Si2C3 (space group Imma), +1.6% (010) biaxial strain by HSE06+D3(BJ) (remark: doubtful: the k-mesh, or the interpolation on it, may be too coarse) -> density of states within about 0.2 eV of the Fermi level 0.193 states/eV per atom
MoCoSi (space group F-43m) by LDA -> density of states within about 0.2 eV of the Fermi level 1.537 states/eV per atom, mean Fermi velocity 1.857 10⁵ m/s, largest spin moment on one atom 0.001 μB
rhombohedral perovskite LaCuO3, (0001) biaxial strain, ε∥ = +1%, ε⊥ = 0 by HSE06 -> density of states within about 0.2 eV of the Fermi level 0.165 states/eV per atom
Ba2HfMoO6 (space group Fm-3m) by r2SCAN (remark: doubtful: a missing or small moment may come from starting with too little spin, or none) -> density of states within about 0.2 eV of the Fermi level 0.471 states/eV per atom
Zr5S4 (space group I4/m), -0.75% (001) biaxial strain by PBEsol -> density of states within about 0.2 eV of the Fermi level 0.695 states/eV per atom, energy relative to the unstrained cell 1.104 meV/atom, mean in-plane stress, positive in tension -1.244 GPa
Ni2CuIn2 (space group P3m1) by PBEsol -> density of states within about 0.2 eV of the Fermi level 0.576 states/eV per atom, shear modulus (Hill average) 38.69 GPa, Young's modulus (Hill average) 105.0 GPa, elastic constant C11 184.7 GPa, elastic constant C12 114.0 GPa, elastic constant C13 66.77 GPa
Pt2Ni3B2 (space group C2/m) by r²SCAN+rVV10 -> density of states within about 0.2 eV of the Fermi level 0.455 states/eV per atom
antiperovskite tetracobalt nitride, [001] axis strained uniaxially by +2% by SCAN -> density of states within about 0.2 eV of the Fermi level 0.966 states/eV per atom, spin polarisation near the Fermi level -78.05 %, largest spin moment on one atom 2.056 μB; vs measured: Co4N (Pm-3m): ordered moment 1.48 μB (film, for Co, 300 K, XMCD)